Benchmark for BaZnAsF (P4/nmm)

Bulk modulus: measured: 56 GPa (powder, synchrotron XRD in a diamond anvil cell to 17.5 GPa) | calculated: r²SCAN 55 GPa; HSE06 52 GPa; GGA-PBEsol 56.19 GPa; LDA 68.23 GPa; PET-OMAD-S (machine-learned potential) 51.46 GPa; r2SCAN+rVV10 58 GPa; GGA-PBE 49.04 GPa; PET-MAD-S 1.6+D3(BJ) (machine-learned potential) 53.41 GPa
Debye temperature: measured: 292 K (polycrystal, calorimetric, T^3 term of the low-temperature specific heat) | calculated: r²SCAN 277 K; PET-MAD-S 1.6+D3(BJ) (machine-learned potential) 277 K; LDA 298.2 K; PET-OMAD-S (machine-learned potential) 264.6 K; GGA-PBEsol 236.8 K; GGA-PBE 243.6 K
Lattice constant a: measured: 4.238 Å (tetragonal ZrCuSiAs-type, 300 K, powder XRD); 4.235 Å (powder XRD) | calculated: GGA-PBEsol 4.202 Å; r²SCAN 4.233 Å; GGA-PBE 4.271 Å
Lattice constant c: measured: 9.528 Å (tetragonal ZrCuSiAs-type, 300 K, powder XRD); 9.543 Å (powder XRD); 9.526 Å (powder) | calculated: GGA-PBE 9.606 Å; GGA-PBEsol 9.43 Å; r²SCAN 9.559 Å